Calculated properties

tetragonal Sr₂Pd₄PtSn₃ (P4̄m2, tetragonal); DFT (r2SCAN); EFG V_zz (Sr) 1.39 ×10²¹ V/m²; (V_xx − V_yy)/V_zz at the Sr site 0.40; absolute value of the nuclear quadrupole coupling constant of strontium 10.2 MHz; maximum strontium nuclear quadrupole resonance (NQR) frequency 1.68 MHz
triclinic C₆H₃KN₈O₉ (P1̄, triclinic); r2SCAN+rVV10; volume per atom 11 Å3/atom; vs lab value: volume = 11.84 Å³/atom (293 K, diffraction)